{"formula": "Zn5S3Se2", "sg": "R3m", "case": "(11-20) surface, 5.9 Å film", "xc": "DFT (PBE)", "electron affinity [eV]": 3.6}
{"formula": "chalcopyrite LiGaSe2", "case": "(110) surface, film 10.4 angstroms in thickness", "xc": "HSE06@PBE", "electron affinity [eV]": 3.3}
{"formula": "HfZr2S6", "sg": "C2/m, no. 12", "case": "2D sheet, 1 ML", "xc": "optB86b-vdW", "electron affinity [eV]": 5.4}
{"formula": "Be3ZnS2Te2", "sg": "R3m, no. 160", "case": "(11-20) surface, film 9.6 angstroms in thickness", "xc": "DFT (PBEsol)", "electron affinity [eV]": 3.7}
{"formula": "Al2NP", "sg": "P3m1, no. 156", "case": "(11-20) surface, film 3.5 angstroms in thickness", "xc": "HSE06 hybrid DFT", "electron affinity [eV]": 2.8}
{"formula": "SnGeSeTe", "sg": "Pm, no. 6", "case": "2D sheet, 1 ML", "xc": "rev-vdW-DF2", "remark": "doubtful", "electron affinity [eV]": 3.5}
{"formula": "Al3PN2", "sg": "Cmc21, no. 36", "case": "(110) surface, film 5.0 angstroms in thickness", "xc": "DFT (PBE)", "electron affinity [eV]": 3.9}
{"formula": "InTe", "sg": "P63/mmc, no. 194", "case": "2D sheet, 1 ML", "xc": "PBE+D3(BJ)", "electron affinity [eV]": 3.9}
{"formula": "ordered In0.5Ga0.5Sb", "sg": "P3m1, no. 156", "case": "(11-20) surface, film 9.1 angstroms in thickness", "xc": "HSEsol", "electron affinity [eV]": 3.8}
{"formula": "NaCl-type CaTe", "case": "(110) surface, film 20.0 angstroms in thickness", "xc": "HSE06 hybrid DFT", "electron affinity [eV]": 2.6, "expt.": "CaTe (Fm-3m): electron affinity = 3.53 eV (temperature dependence of conductivity and thermionic emission)"}
{"formula": "GaAs", "case": "(110) surface, film 12.1 angstroms in thickness", "xc": "PBEsol+D3(BJ)", "electron affinity [eV]": 4.0, "expt.": "electron affinity = 4.07 eV (single crystal, (110) face, photoelectric threshold minus gap)"}
{"formula": "WMoTeS3", "case": "sheet", "xc": "DFT (PBE)", "remark": "doubtful", "electron affinity [eV]": 3.4}
{"formula": "BaSrBiCl", "sg": "P4/mmm", "case": "(110) surface, 9.9 Å film", "xc": "DFT (PBEsol)", "electron affinity [eV]": 2.8}
{"formula": "β-Ga2O3", "sg": "C2/m", "case": "(100) surface, 11.9 Å film", "xc": "WC", "electron affinity [eV]": 5.1, "expt.": "electron affinity = 4 eV (single crystal, (100) face, photoemission spectroscopy)"}
{"formula": "rock-salt PbSe", "case": "(001) surface, film 9.3 angstroms in thickness", "xc": "SCAN", "electron affinity [eV]": 3.7, "expt.": "PbSe (Fm-3m): electron affinity = 4.2 eV"}
{"formula": "ZrSn2Se6", "sg": "C2/m, no. 12", "case": "2D sheet, 1 ML", "xc": "PBE+D3(BJ)", "electron affinity [eV]": 5.5}